With DFT (LDA), we obtain for Pb2Cd2S2SeTe (space group Amm2) (remark: doubtful: it includes the strain energy of another functional's geometry) a formation energy of -0.37 eV per atom. With DFT-PBEsol, we obtain for Hf2OF5 (space group Immm) (remark: doubtful: two programs disagree under PBEsol) a formation energy of -3.41 eV per atom. Experimentally, MoTe2 (P21/m) has a formation enthalpy of -84 kJ/mol (powder, 298.15 K, quoted from O'Hare and Hope). With hybrid DFT (HSE06), we obtain for MoTe2 (space group P63mc) (remark: doubtful: it includes the strain energy of another functional's geometry) a formation energy of -0.12 eV per atom. With MS0, we obtain for Co4Mn2SiGe (space group P4/mmm) (remark: doubtful: it includes the strain energy of another functional's geometry) a formation energy of -0.52 eV per atom. With rVV10, we obtain for C32H34N2O2Se2 (space group P-1) a formation energy of -0.15 eV per atom. Calculations on Cu7Ag (space group R-3m) with DFT-PBEsol yield a formation energy of 0.06 eV per atom. Calculations on W5Ta (space group C2/m) with DFT (LDA) yield a formation energy of -0.07 eV per atom. Calculations on CoAs2O6 (space group P-31m) with optPBE-vdW yield a formation energy of -1.21 eV per atom.